First-principles data

compound & symmetry & case & theory & result & experimental value \\
\hline
tetragonal HfZrNb₂Si₂ & I4mm & Ge on the Si site (Ge_Si) (next to 4 Hf, 4 Nb and 1 Zr), 1 in every 10 substituted & HISS & density of states within about 0.4 eV of the Fermi level 0.378 states/eV per atom & - \\
tetragonal SrNi₂Si₂ & I4/mmm & (101) surface, thickness t = 7.5 Å & LDA & work function 4.10 eV & - \\
orthorhombic CoNi₃ & Imm2 & - & PBEsol & lowest optical phonon at the zone centre (negative if imaginary) 151.8 cm⁻¹ & - \\
ThCr2Si2-type SrCo₂Si₂ & I4/mmm & (100) surface, thickness t = 5.8 Å & r2SCAN & calculated band gap 0.00 eV & - \\
hexagonal Ba₅Al₅P & P6̄m2 & neutral P on the Al site (P_Al) (6-fold site), cell size N_atoms = 44 & r2SCAN & density of states within about 0.4 eV of the Fermi level 0.416 states/eV per atom & - \\
K2O & P42/mnm & - & HSE06 & volume 25.9 Å³ per atom & K2O (Fm-3m): volume = 22.22 Å³/atom (diffraction) \\
triclinic ordered SrTe₀.₇₅Se₁.₂₅ & P1 & - & PBEsol & bulk modulus 37 GPa & - \\
tetragonal Y₄ZnAl & P4/mmm & - & PET-OMat-S (machine-learned potential) & lowest optical phonon at the zone centre (negative if imaginary) 67.87 cm⁻¹ & - \\